Crystal, Symmetry, Case, Functional, Remark, Highest phonon wavenumber at q = 0 (without LO–TO splitting) [1/cm], experiment
GeGa₂Te₄, R3̄m, -, PET-MAD-S 1.6 (machine-learned potential), without LO-TO splitting, 161, -
FeB2, Pnma, +1% biaxial strain in the (010) plane, PET-OMat-S+D3(BJ) (machine-learned potential), without LO-TO splitting, 959, -
tetragonal ZrO₂, -, -, rigid-ion Morse (force field), doubtful; without LO-TO splitting, 913, "highest zone-centre phonon = 648 cm⁻¹ (tetragonal, powder, Raman spectroscopy)"
BBiO4, I-4, -, PBEsol, without LO-TO splitting, 916, -